{"formula": "Cu2CdSiS3Te", "sg": "Cm", "xc": "r2SCAN", "average volume per atom [Å^3/atom]": 21.1}
{"formula": "C17H15NO4", "sg": "P1", "xc": "r²SCAN+D3(BJ)", "remark": "doubtful: the cell isn't fully relaxed", "average volume per atom [Å^3/atom]": 9.3, "lab value": "volume = 10.02 Å³/atom (293 K, diffraction)"}
{"formula": "CaLaAl4", "sg": "F-43m", "xc": "LDA", "average volume per atom [Å^3/atom]": 20.7}
{"formula": "La4Pd3Rh", "sg": "P-1", "case": "biaxial ε∥ = -1%, (001) plane", "xc": "MACE-MPA-0 (machine-learned potential)", "average volume per atom [Å^3/atom]": 25.4}
{"formula": "KPdF3", "sg": "Pm-3m", "xc": "PET-MAD-S 1.6 (machine-learned potential)", "average volume per atom [Å^3/atom]": 15.3}
{"formula": "Ba2SrZr2SnO9", "sg": "P-3m1", "xc": "SevenNet-0 (machine-learned potential)", "average volume per atom [Å^3/atom]": 14.9}
{"formula": "C8H6Te2", "sg": "P21/c", "xc": "rVV10", "average volume per atom [Å^3/atom]": 13.3}
{"formula": "SnGePb4", "sg": "P-3m1", "case": "external pressure of 2 GPa", "xc": "PET-OMAD-S (machine-learned potential)", "average volume per atom [Å^3/atom]": 34.9}